Calculated properties

Formula & Space group & Case & Method & Result & observed \\
\hline
PdAu3Sn & P3m1, No. 156 & - & PET-OMat-S (machine-learned potential) & energy of formation -0.1 eV per atom & - \\
Cd2PI & P3m1, No. 156 & - & DFT (PBEsol) & shear modulus (Hill average) 7.85 GPa; Young's modulus (Hill average) 21.57 GPa; elastic constant C11 66.50 GPa; elastic constant C12 36.79 GPa; elastic constant C13 9.99 GPa; elastic constant C33 34.65 GPa & - \\
2H-SiC & - & at 12 GPa, started as wurtzite & PW91 & mean electronic relative permittivity 6.876 & SiC (P63mc) at ambient pressure: electronic permittivity 6.51 (in the basal plane, long-wavelength limit of Cauchy fit to measured indices) \\
Pb5Ge2Si5 & P3m1, No. 156 & at 4 GPa & DFT-LDA & volume 24 Å³ per atom & - \\
wurtzite InP & P63mc, No. 186 & - & HSE06 hybrid DFT & theoretical band gap 1.4 eV & InP (P63mc): band gap 1.42 eV (nanostructure, 300 K, photoluminescence) \\
hexagonal LiO & P63/mmc & +1.6% uniaxial strain along [11-20] & DFT (PBE) & lattice constant c 7.675 Å; density 2.274 g/cm³; mean distance to the nearest neighbour 1.803 Å; shortest distance from O to its first shell of neighbours 1.549 Å; longest distance from O to its first shell of neighbours 1.549 Å; mean transverse strain -0.303 % & unstrained LiO (P63/mmc): a = 3.142, c = 7.65 Å (experimental geometry quoted from Föppl); unstrained LiO (hexagonal, P63/mmc): density 2.36 g/cm³ \\
As4P3Cl3 & Pc, No. 7 & +2.25% biaxial strain in the (001) plane & HSE06@PBE & theoretical smallest direct gap 1.196 eV & - \\
YLi3 & Fm-3m, No. 225 & - & DFT (PBEsol) & density 2.005 g/cm³; mean distance to the nearest neighbour 3.090 Å; lattice constant a 7.137 Å; mean distance from the Li site to its 8 nearest neighbours 3.090 Å & - \\
GeSi2N4 & Cc, No. 9 & +1% biaxial strain in the (010) plane & DFT (PBE) & lattice constant a 6.667 Å; lattice constant b 9.368 Å; lattice constant c 5.797 Å; density 4.137 g/cm³; mean distance to the nearest neighbour 1.776 Å; shortest distance from Ge to its first shell of neighbours 1.850 Å & - \\
Sr2TiSnO6 & I4/m & +1% uniaxial strain along [110] & SevenNet-0 (machine-learned potential) & volume 13 Å³ per atom & - \\
CdSiSbCl & P3m1 & - & DFT-LDA & density of states within about 0.2 eV of the Fermi level 0.504 states/eV per atom & - \\
VSnS4 & - & sheet, +2% biaxial strain in its plane & WC & theoretical band gap 0.0 eV & - \\